r2SCAN run on Ba2ZrNbO6 (R3) finished: bulk modulus = 128 GPa
DD-RSH-CAM with spin-orbit coupling run on Ba3MgSi2O8 (No. 164) finished: computed band gap = 8.35 eV
r2SCAN+rVV10 run on Bi12NbO20 (I23) finished: shear modulus = 33 GPa, Young's modulus = 83 GPa
DD-r2SCANH with spin-orbit coupling run on ordered Mg0.5Zn0.5Te (No. 122) finished: excess of the least direct gap over the band gap by DD-r2SCANH = 0.00 eV
the study of adsorption in HSE06+D4 (starting from r2SCAN's structures) run on Cu2FeSiS4(010) surface (No. 31) finished: adsorption energy of H by HSE06+D4 = 1.26 eV
r2SCAN+U run on NiAlO(AsO4) (P-1) finished: density = 4.85 g/cm³
r2SCAN run on MgZrRh2 (No. 194) finished: computed band gap = 0.00 eV
r2SCAN run on ScGa3Al2(001) surface (No. 123) finished: work function = 4.46 eV
HSE06 run on lithium iodate (No. 62) finished: computed least direct gap = 5.35 eV, density = 4.91 g/cm³, energy above competing phases = 41 meV/atom [observed: LiIO3 (P63): density = 4.47 g/cm³ (single crystal)]
r2SCAN+rVV10 run on YScRh2Te2 (No. 115) finished: computed band gap = 0.76 eV
r2SCAN+D4 run on Li3Zr2Ir4Te12 (P2/m) finished: volume = 24.2 Å³ per atom
r2SCAN run on Li3Ca3Nd3Mg17Zn3 (No. 160), point defect H_i (remark: in a cell of 29 atoms) finished: binding energy of one added H atom = 1.04 eV, volume that one added H atom takes up = -0.2 Å³
r2SCAN run on CsSc10Te12 (No. 147) finished: net magnetic moment = 0.00 μB per atom
r2SCAN run on Ba13Nb14O42 (No. 2) finished: volume = 13.8 Å³ per atom
the study of doping limits (r2SCAN+rVV10, against HSE06's band edges) run on arsenic selenide (No. 14) finished: n-type doping limit below the conduction-band bottom = 0.23 eV, p-type doping limit above the valence-band top = -0.08 eV
r2SCAN run on γ-cadmium(II) hydroxide finished: bulk modulus = 64 GPa [observed: Cd(OH)2 (P-3m1): bulk modulus = 37.6 GPa (powder, 300 K, X-ray diffraction in a diamond anvil cell)]
r2SCAN+rVV10 run on K3Ir9In3Sn8 (P-6m2) (remark: the magnetic order is undecided) finished: net magnetic moment = 0.02 μB per atom
r2SCAN+rVV10 run on Rb4NaCuO3 (No. 71) finished: net magnetic moment = 0.00 μB per atom
HSE06 run on SnGe8 (No. 147) finished: computed band gap = 0.43 eV
r2SCAN+rVV10 run on PdAlTe2 (No. 10) finished: net magnetic moment = 0.00 μB per atom
r2SCAN+rVV10 run on Si2O(BO3)2(001) surface (No. 8) finished: surface energy = 0.44 J/m²
r2SCAN run on ZrNi4Si2(100) surface (No. 136), no spin finished: surface energy = 2.42 J/m²
r2SCAN run on ThHf2O6 (No. 12) finished: bulk modulus = 147 GPa
r2SCAN run on Mg5Tc2N8 (No. 7) finished: density = 3.55 g/cm³, cohesive energy = 4.58 eV/atom
r2SCAN run on Y3SiC (No. 63) finished: shear modulus = 53.2 GPa, Young's modulus = 132 GPa
the study of adsorption in HSE06 (starting from r2SCAN+rVV10's structures) run on AgCd3Pd(PO4)3(110) surface (No. 15), slab: large finished: adsorption energy of CO by HSE06 = -0.89 eV
r2SCAN+rVV10 run on Ag2ThI6 (No. 12) finished: density = 5.64 g/cm³, cohesive energy = 3.23 eV/atom
HSEsol run on stannous sulfate (No. 62) finished: net magnetic moment = 0.00 μB per atom
r2SCAN run on K3Fe2Co10As36 (P-1) (remark: the magnetic order is undecided) finished: net magnetic moment = 0.01 μB per atom
r2SCAN run on MnThU3N8 (No. 107) finished: formation energy = -1.46 eV per atom
HSE06 run on Sr2CaONH (No. 62) finished: volume = 17.4 Å³ per atom
r2SCAN+rVV10 run on CdSn4Te5 (R-3m) finished: bulk modulus = 49 GPa